Na2CdGe2S6 (Cc): theory against experiment

### Density
| source | value | notes |
|---|---|---|
| r²SCAN | 3.07 g/cm³ | calculated |
| r²SCAN+rVV10 | 3.15 g/cm³ | calculated |
| r²SCANh | 3.08 g/cm³ | calculated |
| lab | 3.121 g/cm³ | monoclinic, calculated from X-ray cell |
| lab | 3.128 g/cm³ | monoclinic, calculated from X-ray cell |

### Volume
| source | value | notes |
|---|---|---|
| LDA | 22.63 Å³/atom | calculated |
| r²SCAN | 24.39 Å³/atom | calculated |
| HSE06+D3 | 22.89 Å³/atom | calculated |
| PBEsol | 23.92 Å³/atom | calculated |
| PBE | 25.37 Å³/atom | calculated |
| PBE0 | 24.78 Å³/atom | calculated |
| PBE+D3 | 23.55 Å³/atom | calculated |
| rev-vdW-DF2 | 24.11 Å³/atom | calculated |
| B3LYP | 26.37 Å³/atom | calculated |
| rVV10 | 24.4 Å³/atom | calculated |
| LAK | 24.69 Å³/atom | calculated |
| HSE06 | 24.6 Å³/atom | calculated |
| vdW-DF-cx | 23.98 Å³/atom | calculated |
| HSEsol | 23.84 Å³/atom | calculated |
| lab | 23.93 Å³/atom | 293 K, diffraction |
| lab | 23.99 Å³/atom | 296 K, diffraction |